First-principles data

With LDA, we obtain for pyrite-type PtP2 in Pa-3 a cell volume per atom of 15.2 Å³/atom. In experiments on it, the volume is 15.40 Å³/atom (diffraction).
Calculations on NbIr in Pmma with PBEsol yield a cell volume per atom of 15.7 Å³/atom. In experiments on NbIr (P4/mmm), the volume is 15.67 Å³/atom (diffraction).
Calculations on cubic perovskite CaCsF3 with LDA yield a cell volume per atom of 17.4 Å³/atom.
Calculations on GaHSnSr in P3m1 (biaxially strained by +0.8% in the (0001) plane) with PBE yield a cell volume per atom of 22.9 Å³/atom. In the lab, unstrained GaHSnSr (P3m1) shows a volume of 22.59 Å³/atom (diffraction).
With AIREBO (force field), we obtain for C in Fd-3m (-1.6% biaxial strain in the (001) plane) a cell volume per atom of 5.5 Å³/atom. In experiments on unstrained C (Fd-3m), the volume is 5.67 Å³/atom (303 K, diffraction).
Calculations on Br4K2Pd in P4/mmm (uniaxial strain ε = +3% along [001]) with WC yield a cell volume per atom of 34.1 Å³/atom. In the lab, unstrained Br4K2Pd (P4/mmm) shows a volume of 33.79 Å³/atom (diffraction).
Calculations on wurtzite GaN in P63mc (biaxially strained by -2.25% in the (0001) plane) with PBEsol yield a cell volume per atom of 11.0 Å³/atom. Experimentally, unstrained GaN (P63mc) has a volume of 11.52 Å³/atom (diffraction).
With PET-OMat-S (machine-learned potential), we obtain for calcite (CCaO3) (under 20 GPa pressure) a cell volume per atom of 10.4 Å³/atom. When CCaO3 (R-3c) at ambient pressure is measured, the volume is 12.27 Å³/atom (diffraction).